DFT (LDA) predicts that cubic lithium zinc nitride (LiZnN) (P$\bar{4}$3m) (remark: doubtful: it includes the strain energy of another functional's geometry) has a formation energy of -0.55 eV/atom. In experiments on LiZnN (F-43m), the formation enthalpy is -137 kJ/mol (powder, high-temperature oxide melt drop solution calorimetry).

DFT (LDA) gives cubic SnGe (Fm$\bar{3}$m) a density of states within about 0.2 eV of the Fermi level of 0.517 states/eV per atom, a mean Fermi velocity of 13.57 10⁵ m/s, a shear modulus (Hill average) of 22.21 GPa, a Young's modulus (Hill average) of 60.32 GPa, an elastic constant C11 of 156.2 GPa and an elastic constant C12 of 27.93 GPa.

PET-OMAD-S (machine-learned potential) gives trigonal Ta$_{3}$B$_{2}$Si (P$\bar{3}$m1) (remark: without LO-TO splitting) a highest zone-center phonon frequency of 657 cm-1.

DFT-PBEsol gives InAlN2 (I-42d) (+3.6% biaxial strain in the (001) plane, other dimensions held) (remark: doubtful) a mean electronic relative permittivity of 6.722 and a long-wavelength refractive index (mean over directions) of 2.593.

SCAN gives trigonal MoNbS$_{2}$Se$_{2}$ (P3m1) (remark: doubtful: it includes the strain energy of another functional's geometry) a formation energy of -0.91 eV/atom.

DFT-PBE gives monoclinic InVLi$_{2}$O$_{4}$ (P2/m) a mean distance from the In site to its 6 nearest neighbours of 2.188 Å.

RPBE predicts that a 2D slab of Sb$_{4}$SeTe$_{5}$ (biaxially strained in plane by +1%) has an ionization energy of 4.75 eV.

DFT-r2SCAN predicts that orthorhombic InCuSSe (Pmm2) has a formation energy of -0.60 eV/atom.

DFT-PBE gives rhombohedral SiGe (R$\bar{3}$m) ((0001) plane strained biaxially by -2%) a volume of 21.4 Å³/atom.

DFT-PBEsol gives a sheet of SnS2 (+2% biaxial strain in its plane) a calculated band gap of 1.59 eV.

DFT (LDA) gives rhombohedral Hf$_{8}$C$_{5}$ (R$\bar{3}$m) ((0001) plane strained biaxially by -1%) a density of states within about 0.4 eV of the Fermi level of 0.424 states/eV per atom.

PET-MAD-S 1.6 (machine-learned potential) gives orthorhombic SnSi$_{3}$C$_{4}$ (Amm2) a formation energy of 0.05 eV/atom.

DFT-PBE gives rhombohedral InScN$_{2}$ (R$\bar{3}$m) a volume of 12.2 Å³/atom.

r2SCAN+D3(BJ) gives nevskite (BiSe) (P-3m1) (-4.5% biaxial strain in the (0001) plane) a calculated band gap of 0.00 eV.

vdW-DF-cx gives CaZnTe2 (R-3m) a hole mass (harmonic mean over directions) of 0.365 m_e, a shear modulus (Hill average) of 21.17 GPa, a Young's modulus (Hill average) of 55.82 GPa, an elastic constant C11 of 78.99 GPa and an elastic constant C12 of 41.38 GPa.

PBE+D3(BJ) gives hexagonal TaFeP$_{2}$I$_{2}$ (P$\bar{6}$m2) ((0001) plane strained biaxially by +0.8%) a net magnetic moment of 0.23 μB/atom.

DFT-r2SCAN gives VWO5 (Pmn21) (spins ferromagnetic) a net magnetic moment of 0.14 μB/atom.

PBEsol+D3(BJ) predicts that cubic In$_{4}$CdMgTe$_{8}$ (F$\bar{4}$3m) has a density of states within about 0.4 eV of the Fermi level of 0.134 states/eV per atom.

DFT-PBE gives CuPt-ordered GaInSb$_{2}$ (+2.4% [0001] uniaxial strain) a volume of 33.8 Å³/atom.

DFT-PBE gives a sheet of HfSnS4 (on the lattice of TiSnS4) (remark: doubtful: so small a gap may close between the k-points) a calculated band gap of 0.02 eV.

DFT-PBEsol gives rhombohedral Zn$_{3}$CdSSe$_{3}$ (R3m) a hole mass (harmonic mean over directions) of 0.238 m_e.

SevenNet-0 (machine-learned potential) predicts that CrSi2-type tantalum digermanide (-0.5% [0001] uniaxial strain) has a volume of 16.4 Å³/atom. Experiment gives unstrained TaGe2 (P6222) a volume of 15.79 Å³/atom (diffraction).

DFT-PBEsol predicts that ZrTiO4 (I-4m2) (remark: without LO-TO splitting) has a highest zone-center phonon frequency of 660 cm-1. In the lab, ZrTiO4 (alloy, Pbcn) shows a highest zone-centre phonon of 799 cm⁻¹ (Raman spectroscopy).

MACE-MPA-0 (machine-learned potential) predicts that tetragonal Ag$_{2}$CeP$_{2}$ (P4/nmm) (remark: without LO-TO splitting) has a highest zone-center phonon frequency of 336 cm-1.

LDA (VWN) predicts that cubic TiMnCo$_{2}$ (Fm$\bar{3}$m) (keeping the Co$_{2}$MnGa lattice) has a density of states within about 0.2 eV of the Fermi level of 0.533 states/eV per atom, a mean Fermi velocity of 2.659 10⁵ m/s, a spin polarisation near the Fermi level of 25.76 % and a largest spin moment on one atom of 2.828 μB.

DFT-PBEsol gives hexagonal WTiN$_{2}$ (P$\bar{6}$m2) a density of states within about 0.2 eV of the Fermi level of 0.468 states/eV per atom and a mean Fermi velocity of 2.469 10⁵ m/s.

DFT-PBE gives cubic Ti$_{4}$CN$_{3}$ (Pm$\bar{3}$m) a density of states within about 0.2 eV of the Fermi level of 0.367 states/eV per atom.

DFT-PBE gives SnSiC2 (P63mc) (-0.5% uniaxial strain along [0001]) (remark: without LO-TO splitting) a highest zone-center phonon frequency of 863 cm-1.

DFT-PBE predicts that trigonal Ga$_{2}$PI (P3m1) (remark: doubtful: it includes the strain energy of another functional's geometry) has a formation energy of -0.17 eV/atom.

GW (G₀W₀@PBE) predicts that trigonal AlGaAsSb (P3m1) has a calculated band gap of 0.77 eV.

DFT-HSE06 predicts that monoclinic Ga$_{6}$P$_{2}$As$_{3}$Sb (Cm) has a calculated band gap of 1.16 eV.

DFT-r2SCAN gives orthorhombic Al$_{4}$AsSb$_{3}$ (Cmmm) a volume of 20.9 Å³/atom.